First-principles data

tetragonal ordered Cd0.5Zn0.5O [#115] was studied in PET-MAD-S 1.6 (machine-learned potential) (remark: without LO-TO splitting), where its highest zone-center phonon frequency equals 504 cm-1.

tetragonal LaNbSe4 [#88] (ε_biax = -2% in the (001) plane) was studied in HSE06@PBE, where its computed smallest direct gap equals 1.788 eV.

Within r²SCAN+rVV10, V3MoO6 [R3] (on the lattice of Nb3MoO6) (remark: doubtful) is found to have a net magnetic moment of 0.31 μB/atom.

Within PBE, cubic tin nitride [#220] (remark: doubtful: the gap is so narrow that the bands may be inverted) is found to have a mean electron effective mass of 0.13 m_e.

Within SevenNet-l3i5 (machine-learned potential), half-Heusler PtSbSc is found to have a bulk modulus of 99 GPa.

Within PBE+D3(BJ)+SOC, hexagonal MgPb [#187] (remark: doubtful) is found to have a mean Fermi velocity of 10.71 10⁵ m/s.

FeCoNi [P2/m] (-1.6% uniaxial strain along [001]) was studied in WC, where its density of states within about 0.2 eV of the Fermi level equals 0.828 states/eV per atom, its spin polarisation near the Fermi level equals -59.36 % and its largest spin moment on one atom equals 2.634 μB.

Within PBEsol, monoclinic Cd5HgS6 [#8] (ε_biax = +1% in the (001) plane) is found to have a longest distance from Cd to its first shell of neighbours of 2.539 Å and a strain normal to the (001) plane of -0.924 %.

Within r2SCAN, tetragonal Ba3O7Zr2 [#139] is found to have a density of 6.076 g/cm³, a mean distance to the nearest neighbour of 2.263 Å, a lattice constant a of 4.203 Å and a lattice constant c of 21.85 Å.

In experiments on Li3PO4 (Pmn21), a = 6.115, b = 5.234, c = 4.845 Å (on the paper's own axes) and the density is 2.46 g/cm³ (lithiophosphate, measured specific gravity). beta-lithium phosphate was studied in PBE, where its lattice constant a equals 6.148 Å, its lattice constant b equals 5.275 Å, its lattice constant c equals 4.898 Å, its density equals 2.421 g/cm³, its mean distance to the nearest neighbour equals 1.704 Å and its shortest distance from Li to its first shell of neighbours equals 1.933 Å.

beta′-AuZn (ε_biax = +2% in the (001) plane) was studied in AM05, where its density of states within about 0.2 eV of the Fermi level equals 0.230 states/eV per atom, its mean Fermi velocity equals 14.87 10⁵ m/s and its mean in-plane stress, positive in tension equals 1.238 GPa.

hexagonal boron nitride (ε_biax = -1% in the (0001) plane) was studied in rev-vdW-DF2, where its energy relative to the unstrained cell equals 6.288 meV/atom and its mean in-plane stress, positive in tension equals -11.29 GPa.

Within PBEsol, tetragonal ordered In0.5Al0.5P [#115] (uniaxially strained by +1% along [001]) is found to have a lowest optical phonon at the zone centre (negative if imaginary) of 97.00 cm⁻¹ and a mean electronic relative permittivity of 9.561.

monoclinic ordered ZnIn0.5Al1.5O4 [#8] was studied in SevenNet-0 (machine-learned potential), where its shear modulus (Hill average) equals 62.56 GPa and its Young's modulus (Hill average) equals 167.0 GPa.

In experiments on unstrained CsPbBr3 (Pnma), the hole mass is 0.24 m_e (single crystal, angle-resolved photoelectron spectroscopy). cubic CsPbBr3 [Pm-3m] (-0.75% biaxial strain in the (001) plane) was studied in PBEsol, where its hole mass (harmonic mean over directions) equals 0.106 m_e.

rhombohedral Bi2PbSi [#160] was studied in rVV10, where its density equals 7.730 g/cm³, its mean distance to the nearest neighbour equals 2.893 Å, its lattice constant a equals 4.003 Å, its lattice constant c equals 30.33 Å and its mean distance from the Bi site to its first shell of neighbours equals 2.721 Å.

Within r2SCAN, tetragonal gadolinium oxysulfide [#139] is found to have a net magnetic moment of 2.80 μB/atom.

Within PET-OMat-S (machine-learned potential), tetragonal AgCuRu [#107] (ε_biax = +0.5% in the (110) plane) is found to have an energy relative to the unstrained cell of 0.241 meV/atom and a mean in-plane stress, positive in tension of 0.551 GPa.

Within AM05, rhombohedral ordered PbS0.5Se0.5 [#166] is found to have a volume of 27.7 Å³/atom.

Within PBE+U, orthorhombic GdHoOs [#62] is found to have a formation energy of -0.17 eV/atom.

GaAlAsSb [P3m1] was studied in SevenNet-0 (machine-learned potential) (remark: without LO-TO splitting), where its highest zone-center phonon frequency equals 276 cm-1.

Within r2SCAN, ZrTi3O8 [C222] (+1.6% biaxial strain in the (010) plane) is found to have an energy relative to the unstrained cell of 5.454 meV/atom and a mean in-plane stress, positive in tension of 4.531 GPa.

hexagonal HfN2W [#174] (+2.25% (0001) biaxial strain, out-of-plane dimension fixed) was studied in PBE, where its density of states within about 0.4 eV of the Fermi level equals 0.175 states/eV per atom, its energy relative to the unstrained cell equals 23.61 meV/atom and its mean in-plane stress, positive in tension equals 13.95 GPa.

hcp tantalum [#194] was studied in revPBE, where its density of states within about 0.2 eV of the Fermi level equals 1.339 states/eV per atom.

Within PBE, monoclinic Nb2Se5 [#12] is found to have a mean distance from the Se site to its first shell of neighbours of 2.455 Å.

Within r²SCAN+rVV10, rhombohedral GeSb2Se4 [#160] is found to have a volume of 26.0 Å³/atom.

monoclinic S4TaY [#15] was studied in r2SCAN, where its volume equals 21.7 Å³/atom.

In experiments on unstrained Cu2CoSnS4 (I-42m), the volume is 19.63 Å³/atom (diffraction). orthorhombic copper cobalt tin sulfide [#42] (uniaxially strained by +1% along [001]) was studied in PBEsol, where its volume equals 18.7 Å³/atom.

Within PBE, trigonal HgPb3S4 [#156] (remark: doubtful: it includes the strain energy of another functional's geometry) is found to have a formation energy of -0.33 eV/atom.

trigonal ordered AlAs0.5Sb0.5 [#156] was studied in PET-OMat-S+D3(BJ) (machine-learned potential), where its bulk modulus equals 61 GPa.

Within PBE+D3(BJ), hexagonal bismuth tellurochloride [#186] (+2% (0001) biaxial strain, out-of-plane dimension fixed) (remark: without LO-TO splitting) is found to have a highest zone-center phonon frequency of 184 cm-1.

In experiments on C (Fd-3m), the Poisson's ratio is 0.07 (diamond, indenter), the Knoop hardness is 7000 kgf/mm² (diamond, 298 K), the longitudinal speed of sound is 18299 m/s (diamond), the transverse speed of sound is 12.3 km/s (diamond, derived from measured elastic constants) and the Debye temperature is 2250 K (compiled low-temperature limit). cubic diamond (carbon) was studied in LDA, where its Poisson's ratio (Hill average) equals 0.074, its Vickers hardness (empirical estimate) equals 83.14 GPa, its longitudinal speed of sound in a polycrystal equals 18.20 km/s, its transverse speed of sound in a polycrystal equals 12.34 km/s and its elastic Debye temperature equals 2268 K.